Within r2SCAN+U, BaNi₂Cl₆ (P1̄, no. 2) is found to have a mean atomic volume of 27 Å3/atom. Ba₃Sr₆La₆Al₆Re₄O₃₅ (Immm, no. 71) was studied in DFT (r2SCAN), where its mean atomic volume equals 13 Å3/atom. BaSrGa₂Se₅ (P1̄, no. 2) was studied in DFT (r2SCAN), where its mean atomic volume equals 30 Å3/atom. Within DFT (r2SCAN), AuGaZrO4 (C2/c) is found to have a mean atomic volume of 13 Å3/atom. Within DFT (r2SCAN), Mg₆As (Pm, no. 6) is found to have a mean atomic volume of 22 Å3/atom. Within r2SCAN+rVV10, BiCu₄O₃ (P2/c, no. 13) (spin polarization neglected) is found to have a mean atomic volume of 13 Å3/atom. YFeAsO₆ (P312, no. 149) was studied in r2SCAN+U+rVV10, where its mean atomic volume equals 11 Å3/atom. VPdAu (C2/c) was studied in DFT (r2SCAN), where its mean atomic volume equals 15 Å3/atom. Within DFT (r2SCAN), Li4O(O2) (Pnma) is found to have a mean atomic volume of 9 Å3/atom. Ca₂SiO₄ (Pna2₁, no. 33) was studied in DFT (r2SCAN), where its mean atomic volume equals 13 Å3/atom. Experiment gives Ca2SiO4 (P21/c) a volume of 12.38 Å³/atom (diffraction). Within DFT (r2SCAN), Cs₃Bi₂Cu₃S₆ (P2/c, no. 13) is found to have a mean atomic volume of 29 Å3/atom. Pd₇B₃ (P6₃mc, no. 186) was studied in DFT (r2SCAN), where its mean atomic volume equals 12 Å3/atom. Within DFT (r2SCAN), Co₄Ge₅ (Pnma, no. 62) is found to have a mean atomic volume of 14 Å3/atom. Within DFT (r2SCAN), Nb₃Mn₃C (I4₁md, no. 109) is found to have a mean atomic volume of 14 Å3/atom. W₅AuBi (P3m1, no. 156) was studied in DFT (r2SCAN), where its mean atomic volume equals 19 Å3/atom. Within DFT (r2SCAN), GaSiBO₅ (C2/c, no. 15) is found to have a mean atomic volume of 12 Å3/atom. Within r2SCAN+rVV10, CrSeI (Pmmn, no. 59) is found to have a mean atomic volume of 27 Å3/atom. LiMg2Ti4VN8 (P-4m2) was studied in DFT-PBEsol, where its mean atomic volume equals 9 Å3/atom. Within DFT (r2SCAN), FeAgAl2 (P4/mmm) is found to have a mean atomic volume of 14 Å3/atom. MgAl2S4 (Pnma) was studied in r2SCANh, where its mean atomic volume equals 19 Å3/atom. In the lab, MgAl2S4 (Pnma) shows a volume of 19.10 Å³/atom (diffraction). Within DFT (r2SCAN), Ag2HfIrO5 (C2/m) is found to have a mean atomic volume of 16 Å3/atom. Within DFT (r2SCAN), Fe₂GeO₅ (Cc, no. 9) is found to have a mean atomic volume of 10 Å3/atom. CuO2 (Pbca) was studied in r2SCAN+U, where its mean atomic volume equals 10 Å3/atom. Experimentally, CuO2 (Fmmm) has a volume of 18.93 Å³/atom (diffraction). TaRe2C2 (P-3m1) was studied in DFT (r2SCAN), where its mean atomic volume equals 11 Å3/atom. Mg₃MnNi₄ (Im3̄m, no. 229) was studied in DFT (r2SCAN), where its mean atomic volume equals 13 Å3/atom. Within DFT (r2SCAN), BaBiSbSe2 (Pm) is found to have a mean atomic volume of 35 Å3/atom. Within DFT (r2SCAN), Zn₂MoSiN₄ (Pm, no. 6) is found to have a mean atomic volume of 10 Å3/atom. MnRu₃As₈ (P2/m, no. 10) was studied in DFT (r2SCAN), where its mean atomic volume equals 17 Å3/atom. Within r2SCAN+rVV10, ScNbOSe₃ (C2/m, no. 12) is found to have a mean atomic volume of 18 Å3/atom. Within DFT (r2SCAN), GeMoO5 (Ima2) is found to have a mean atomic volume of 14 Å3/atom. Within r2SCAN+rVV10, Au2SnMoS6 (P21/m) is found to have a mean atomic volume of 21 Å3/atom. BiGaO2(CO3) (P-1) was studied in r2SCAN+rVV10, where its mean atomic volume equals 12 Å3/atom.